Calculated properties

We ran PBEsol on a neutral lanthanum-on-zirconium antisite (LaZr) in orthorhombic La$_{2}$ZrTiO$_{7}$ in Imma (periodic cell with 44 atoms) and found that its net μ$_{spin}$ per cell is 1 μB and its largest single-site spin moment (m$_{max}$) is 0.150 μB.
When cubic Mo$_{6}$NiRh in Pm$\bar{3}$ is calculated with PBEsol, the bulk modulus is 277 GPa.
When Pb substituting for Bi in Pt2BiSe3 in R-3m (1 in 4) is calculated with r2SCAN+D3(BJ), the average DOS within approximately ±0.4 eV of the Fermi level is 0.407 states/eV per atom.
When tetragonal AuAg$_{4}$ in I4/m is calculated with HSE06, the computed energy band gap is 0.00 eV.
We ran mBEEF on the (010) face of monoclinic InGa$_{2}$BAs$_{4}$ in Cm (7.8-Å-thick slab) (remark: doubtful: it includes the strain energy of another functional's geometry) and found that its surface energy σ is 0.43 J/m2.
We ran rev-vdW-DF2 on the (110) surface of PdAgZn2 in Fm-3m (6.5 Å film) (remark: doubtful: it includes the strain energy of another functional's geometry) and found that its surface energy σ is 1.15 J/m2.
We ran HSE06 on Co3PtNi2 in P3m1 and found that its computed energy band gap is 0.00 eV.
When monoclinic Ba$_{2}$Sr$_{6}$Ca in C2/m is calculated with r²SCAN, the atomic volume is 57.0 Å^3/atom.
We ran r²SCAN on rhombohedral MoAl$_{5}$ in R$\bar{3}$c and found that its unit-cell parameter a is 4.905 angstrom and its c lattice constant is 26.19 angstrom. When MoAl5 (R-3c) is measured, a = 4.951, c = 26.23 Å (diffraction).
We ran r2SCAN-L on a neutral Ga vacancy in RuGa2Al6 in P31m (27-atom cell, from the pure elements) (remark: doubtful: it includes the strain energy of another functional's geometry) and found that its defect formation energy is 1.12 eV.
When the (100) face of orthorhombic Sr$_{2}$MgBi$_{2}$ in Cmc2$_{1}$ (4.9-Å-thick slab) is calculated with r²SCAN, the surface energy σ is 0.66 J/m2.
When the (11-20) surface of SrCaNi3 in P3m1 (6.0 Å film) is calculated with PBEsol, the average DOS within approximately ±0.2 eV of the Fermi level is 1.157 states/eV per atom, the spin polarization around the Fermi energy is -25.11 % and the largest single-site spin moment (m$_{max}$) is 0.390 μB.
When Ag substituting for Mg in Li2CaMgCl6 in R3 (1 in 4) is calculated with r2SCAN+D3(BJ)-ATM, the net μ$_{spin}$ per cell is 1 μB and the largest single-site spin moment (m$_{max}$) is 0.379 μB.
When a neutral carbon-site vacancy (VC) (next to 3 Mo and 3 Nb) in trigonal ordered Ta$_{0.5}$Nb$_{0.5}$MoC in P3m1 (24-atom supercell, referenced to the pure elements) is calculated with r2SCAN+SOC, the defect formation energy is 2.49 eV.
When orthorhombic BaYb$_{2}$NiO$_{5}$ in Immm is calculated with PBEsol (remark: 4f moments left out), the average DOS within approximately ±0.2 eV of the Fermi level is 0.300 states/eV per atom, the spin polarization around the Fermi energy is -67.36 % and the largest single-site spin moment (m$_{max}$) is 0.880 μB.
We ran MACE-MPA-0 (machine-learned potential) on monoclinic ordered Cu$_{2}$Si$_{0.5}$Ge$_{0.5}$Se$_{3}$ in Cm and found that its atomic volume is 21.8 Å^3/atom.
When monoclinic CsMoO$_{3}$ in P2$_{1}$/m is calculated with BLYP, the atomic volume is 26.3 Å^3/atom.
We ran AM05 on a neutral tellurium-on-germanium antisite (TeGe) (site 4 of 4) in monoclinic ordered Sn$_{0.2}$Ge$_{0.8}$Se$_{0.6}$Te$_{0.4}$ in Cm (30-atom supercell, referenced to the pure elements) (remark: doubtful: it includes the strain energy of another functional's geometry) and found that its defect formation energy is 1.39 eV.
When the (10$\bar{1}$0) face of hexagonal MoPt$_{5}$ in P$\bar{6}$2m (16.6-Å-thick slab) is calculated with r2SCAN+SOC, the computed energy band gap is 0.00 eV.
When the (001) face of orthorhombic YRuSn$_{2}$ in Cmcm (7.4-Å-thick slab) is calculated with MS0, the average DOS within approximately ±0.2 eV of the Fermi level is 0.570 states/eV per atom.
When a neutral scandium-site vacancy (VSc) in orthorhombic ScHfZr$_{6}$ in Amm2 (periodic cell with 32 atoms) is calculated with r2SCAN+D3(BJ)-ATM+SOC, the average DOS within approximately ±0.4 eV of the Fermi level is 0.970 states/eV per atom.
When orthorhombic HfTaPt$_{2}$Si$_{2}$ in Pmn2$_{1}$ is calculated with vdW-DF3-opt1, the atomic volume is 15.4 Å^3/atom.
We ran PBEsol on a neutral tin self-interstitial (Sn$_\text{i}$) in trigonal ordered Sn$_{0.5}$Ge$_{0.5}$ in P3m1 (periodic cell with 36 atoms) (remark: doubtful: the cell, or its vacuum, may be too small for this result) and found that its average DOS within approximately ±0.4 eV of the Fermi level is 0.281 states/eV per atom.
When a neutral Xe interstitial in Ti2AlSn in P4/mmm (32-atom cell) is calculated with HSE06, the average DOS within approximately ±0.4 eV of the Fermi level is 0.518 states/eV per atom.
We ran rVV10 on Cd2I3Br in Pm (remark: doubtful: it relaxed to a cell whose proportions differ from the given one's by over 8%) and found that its bulk modulus is 20 GPa.
When a neutral W vacancy (next to 3 S and 3 Se) in W2SSeTe2 in P3m1 (24-atom cell, from the pure elements) is calculated with r2SCAN+rVV10, the defect formation energy is 4.96 eV.
We ran PBEsol on the (11-20) surface of Ba2AuN in R3m, No. 160 (7.9 Å film) and found that its valence band maximum below the vacuum level is 2.62 eV.
When gallium on the magnesium site (GaMg) in trigonal Ca$_{2}$MgO$_{3}$ in P$\bar{3}$m1 (1 in every 4 substituted) is calculated with HSE06, the energy of substitution is 4.13 eV.
When a neutral silver-on-tellurium antisite (AgTe) in tetragonal Pd$_{4}$Ag$_{3}$Te in I4/mmm (32-atom supercell, referenced to the pure elements) is calculated with PET-OMat-S (machine-learned potential), the defect formation energy is 0.51 eV.
When the (100) face of tetragonal Ti$_{5}$WZn$_{2}$ in I4/mmm (6.8-Å-thick slab) is calculated with PBEsol, the WF is 4.38 eV.
When phosphorus on the nitrogen site (PN) (2-fold site) in monoclinic KN$_{2}$O$_{2}$SF$_{5}$ in P2$_{1}$/m (1 in every 8 substituted) is calculated with BLYP (remark: doubtful: it includes the strain energy of another functional's geometry), the energy of substitution is -0.96 eV.
When a neutral thallium-site vacancy (VTl) in monoclinic NaTlS$_{3}$ in Cm (periodic cell with 30 atoms) is calculated with r²SCAN, the computed largest energy gap near the Fermi level is 1.487 eV and the computed energy gap between occupied and unoccupied states is 0.000 eV.